{"formula": "brookite titania(010) surface", "sg": "No. 61", "case": "13.8 Å thick film", "xc": "PBEsol", "conduction band minimum below the vacuum level [eV]": 5.5, "experiment": "TiO2 (phase not stated): electron affinity = 4 eV"}
{"formula": "SiGe", "sg": "No. 12", "case": "-1% in-plane biaxial strain, (11-20)-oriented (pseudocubic {110})", "xc": "PBEsol", "length of lattice vector a [Å]": 6.721, "lattice constant b [Å]": 3.959, "unit cell dimension c [Å]": 6.713}
{"formula": "CoCuAl", "sg": "No. 107", "xc": "PBEsol", "average Fermi velocity [10⁵ m/s]": 3.775}
{"formula": "TiHfCN", "sg": "No. 119", "case": "Bi substitutional on Ti, 1 out of 8", "xc": "PBEsol", "N(E) within ~0.4 eV of EF [states/eV per atom]": 0.267}
{"formula": "beta-silicon nitride", "xc": "PET-OMat-S+D3(BJ) (machine-learned potential)", "bulk modulus K [GPa]": 240, "experiment": "bulk modulus = 259 GPa (single crystal, from elastic constants measured by Brillouin scattering)"}
{"formula": "ZrSnS2TeSe", "case": "sheet", "xc": "PET-OMat-S (machine-learned potential)", "E_mix (reference: ZrSnS2Se2 and ZrSnS2Te2 sheets of the same type) [meV atom⁻¹]": 2.168}
{"formula": "Al4AsSb3", "sg": "No. 215", "xc": "PBE", "remark": "doubtful: it includes the strain energy of another functional's geometry", "E_f [eV/atom]": -0.2}
{"formula": "CsCl-type cesium auride(110) surface", "case": "15.5 Å thick film", "xc": "r²SCAN+D4", "conduction band minimum below the vacuum level [eV]": 2.3, "experiment": "CsAu (Pm-3m): electron affinity = 1.5 eV"}